Computed values

| crystal | space group | case | theory | remark | electron affinity χ [eV] | observed |
|---|---|---|---|---|---|---|
| tin(II) selenide (SnSe) | P21/m, monoclinic | 2D form, 1 layer thick | rVV10 | doubtful: the cells may differ in a second way, such as a distortion that only some of them made, so their differences needn't come from the stated change | 3.61 | SnSe (orthorhombic (GeS-type, Pnma)): electron affinity 4.03 eV ((100) face, photoemission plus optical absorption) |